Simulation summary

According to GW (G0W0 from PBE), MgZnO2 (P4/mmm) (+1% biaxial strain in the (001) plane) has a calculated smallest direct gap of 3.958 eV. Measurements on MgZnO2 (alloy, P63mc) find a band gap of 4.5 eV (film). At the GGA-PBEsol level, VCr2N3 (P-6m2) shows a formation energy of -0.90 eV per atom. At the GGA-PBEsol level, monoclinic FeRuBi$_{2}$O$_{6}$ (C2/m) (at 1.5 GPa) shows a density of states within about 0.2 eV of the Fermi level of 0.600 states/eV per atom, a spin polarisation near the Fermi level of -34.46 % and a largest spin moment on one atom of 2.979 μB. According to GGA-PBEsol, tetragonal In$_{3}$PSb$_{2}$ (I$\bar{4}$m2) has a volume of 31.3 Å³ per atom. According to CHGNet 0.3.0+D3(BJ) (machine-learned potential), a two-dimensional structure of HfSeO (+0.5% biaxial strain in its plane) (remark: without LO-TO splitting) has a highest zone-center phonon of 429 cm⁻¹. According to GGA-PBEsol, tetragonal Li$_{2}$AuAsS$_{4}$ (P$\bar{4}$2m) has a lattice constant a of 5.449 Å, a lattice constant c of 5.491 Å, a density of 4.216 g/cm³ and a mean distance to the nearest neighbour of 2.291 Å. At the r²SCAN level, hexagonal NbTiN$_{2}$ (P$\bar{6}$m2) (remark: doubtful: it includes the strain energy of another functional's geometry) shows a formation energy of -1.51 eV per atom. According to GGA-PBE, hexagonal Fe$_{6}$LiP$_{4}$ (P$\bar{6}$m2) has a formation energy of -0.55 eV per atom. At the r²SCAN level, W4STe7 (Cm) (remark: doubtful: it includes the strain energy of another functional's geometry) shows a formation energy of -0.15 eV per atom. According to GGA-PBEsol, Al2CuPtRu2 (#115) has a density of states within about 0.2 eV of the Fermi level of 1.145 states/eV per atom, a spin polarisation near the Fermi level of -20.91 % and a largest spin moment on one atom of 0.517 μB. At the GGA-PBEsol level, trigonal InGa$_{2}$N$_{3}$ (P$\bar{3}$m1) (remark: without LO-TO splitting) shows a highest zone-center phonon of 597 cm⁻¹. At the GGA-PBE level, tetragonal Zr$_{2}$N (P4$_{2}$/mnm) shows a density of states within about 0.2 eV of the Fermi level of 0.524 states/eV per atom. According to GGA-PBE, Rh (Fm-3m) has a bulk modulus of 263 GPa. Experimentally, it has a bulk modulus of 266.5 GPa (300 K). At the WC level, BaMg2P2 (P-3m1) (+2.25% biaxial strain in the (0001) plane, other dimensions held) shows a calculated band gap of 1.08 eV. At the PBE+D3(BJ) level, Al2S2Se (P-3m1) shows a hole mass (harmonic mean over directions) of 0.628 m_e, a shear modulus (Hill average) of 20.43 GPa, a Young's modulus (Hill average) of 51.74 GPa, an elastic constant C11 of 117.5 GPa and an elastic constant C12 of 32.55 GPa. At the HSE level, monoclinic Sc$_{2}$GeSiO$_{7}$ (Cm) (+0.8% biaxial strain in the (001) plane) (remark: doubtful: it includes the strain energy of another functional's geometry) shows an energy relative to the unstrained cell of -0.170 meV/atom.